When Hf3TiO8 (P-42m) (on the lattice of Hf3ZrO8) is calculated with DFT-LDA, the CBM effective mass is 2.15 m_0.
When HfVO4 (P-4m2) is calculated with mBJ, the direction-averaged hole mass m_h (harmonic mean) is 2.680 m_0 and the largest single-site spin moment (m_max) is 0.869 μB.
We ran DFT (PBEsol) on ScTaO4 (Cmc21) (at 10 GPa) and found that its volume is 11.6 Å^3/atom.
When Ti2Pt2GeSi (P-4m2) ((001) in-plane biaxial strain of +0.75%) is calculated with DFT (PBEsol), the out-of-plane strain ε_⊥ for the (001) orientation is -0.900 %.
When rutile GeO2 (P42/mnm) (at 8 GPa) is calculated with PBE+D3(BJ), the CBM effective mass is 0.24 m_0.
When Cd2SSe (P4/mmm) (-1.6% uniaxial strain along [001]) is calculated with DFT (PBEsol), the softest optical mode frequency at q = 0 (negative if unstable) is 30.43 1/cm.
We ran PET-OMat-S (machine-learned potential) on zinc-blende ZnS (F-43m) and found that its volume is 20.2 Å^3/atom. Experiment gives it a volume of 19.78 Å³/atom (diffraction).
When InGaN2 (P3m1) ((10-10) in-plane biaxial strain of +0.5%) is calculated with DFT (PBEsol), the energy relative to the unstrained structure is 0.485 meV per atom and the average in-plane stress (tensile positive) is 1.438 GPa.
When Fe4Ni2C (Fd-3m) is calculated with DFT (PBE), the a-axis length is 10.57 Å.
When GeZrO4 (P21/m) (+2% uniaxial strain along [010], other dimensions held) is calculated with DFT (PBE), the ⟨d_NN⟩ is 1.858 Å, the shortest Zr nearest-neighbour distance is 1.935 Å and the maximum first-shell Zr–neighbour separation r_max is 2.220 Å.
We ran DFT (PBE) on GeSi3O8 (C2/m) (+2% biaxial strain in the (100) plane, other dimensions held) and found that its CBM effective mass is 0.39 m_0.
We ran PBE0@PBE on double perovskite Ba2CaTeO6 (at a pressure of 3 GPa) and found that its calculated energy band gap is 6.07 eV.
We ran DFT (PBEsol) on HfGe2Si3N8 (Pm) and found that its shortest Hf nearest-neighbour distance is 1.954 Å and its maximum first-shell Hf–neighbour separation r_max is 2.042 Å.
When Sr2TaO2S2 (Imm2) is calculated with r2SCAN meta-GGA (remark: doubtful: it includes the strain energy of another functional's geometry), the ΔH_f is -2.39 eV atom⁻¹.
When In3Ga2Sb5 (R3m) (+1.5% biaxial strain in the (0001) plane) is calculated with MACE-MPA-0 (machine-learned potential), the volume is 34.3 Å^3/atom.
When Zr2TiPtSi4 (Pm) (+1% biaxial strain in the (100) plane) is calculated with SCAN, the calculated energy band gap is 0.00 eV.